First-principles data

DFT (LDA) gives L12 FePd3 (Pm-3m) a D(E) averaged from about 0.2 eV below to about 0.2 eV above E_F of 1.042 states/eV per atom, a mean Fermi speed of 2.529 10⁵ m/s, a degree of spin polarisation around E_F of -55.15 % and a max. atomic spin moment m_s of 3.221 μ_B. As measured, it has an ordered moment of 2.7 μB (Cu3Au type, for Fe).
DFT-PBEsol predicts that Pb2SnCdTe4 (R3m) (R3m atomic arrangement with 10% mixed pairs) has a formation energy from the elements of -0.32 eV atom⁻¹.
DFT-PBEsol gives LiIO3 (P6_3) (+1% [0001] uniaxial strain) a volume per atom of 12.9 Å3/atom. Experimentally, unstrained LiIO3 (P63) has a volume of 13.44 Å³/atom (diffraction).
DFT-PBEsol gives Cr3Au (Pm-3n) (on the lattice of V3Au) a net spin moment of 0.00 Bohr magnetons per atom.